Calculated properties

Rb6O [C2/m]
functional: optB86b-vdW
volume: 60.0 Å³ per atom

Zn2Sn2As3P [C2]
functional: r2SCAN+rVV10
volume: 24.3 Å³ per atom

Cu3GaS4 [P-43m]
functional: r2SCAN meta-GGA
volume: 17.9 Å³ per atom

Ni2Be2Si [P3m1]
functional: r2SCAN meta-GGA
volume: 10.5 Å³ per atom

Ru3Ir [P63/mmc]
functional: r2SCAN meta-GGA
volume: 13.7 Å³ per atom

TiGeTe [P4/nmm]
functional: r2SCAN+rVV10
volume: 20.8 Å³ per atom

Nb6AuIn [Pm-3]
functional: r2SCAN meta-GGA
volume: 18.2 Å³ per atom

Li6Mg2CdSi3Te12 [I-4]
functional: r2SCAN meta-GGA
volume: 31.0 Å³ per atom

ZrCdTl2 [P4/mmm]
functional: r2SCAN meta-GGA
volume: 22.8 Å³ per atom

MoTe3O9 [R-3]
functional: r2SCAN+rVV10
volume: 14.0 Å³ per atom

La4Si2O7S3 [I41/amd]
functional: r2SCAN meta-GGA
volume: 16.7 Å³ per atom
measured: volume = 16.44 Å³/atom (diffraction)

Cs2SnSb2 [Ibam]
functional: r2SCAN meta-GGA
volume: 48.1 Å³ per atom